According to PET-OMAD-S (machine-learned potential), ScTlSe₂ [R3̄m] has a volume per atom of 25.0 Å³ per atom.

At the DFT (LDA) level, calcite-type strontium carbonate [R3̄c] shows a volume per atom of 13.6 Å³ per atom. Measurements on SrCO3 (Pnma) find a volume of 12.95 Å³/atom (diffraction).

At the DFT-PBE level, InAlZnO4 [R3m] shows a volume per atom of 11.6 Å³ per atom.

At the DFT-PBEsol level, HfTiN [Pmn2₁] shows a volume per atom of 13.6 Å³ per atom.

At the DFT-PBEsol level, rock salt indium monoselenide [Fm3̄m] shows a volume per atom of 24.4 Å³ per atom.

At the SCAN level, Mg₄AsBr₅ [P6̄2m] shows a volume per atom of 28.6 Å³ per atom.

At the DFT-PBEsol level, BaPbLaPO₆ [F4̄3m] shows a volume per atom of 13.5 Å³ per atom.

At the rVV10 level, Sn₂S₂SeTe [Cm] shows a volume per atom of 26.9 Å³ per atom.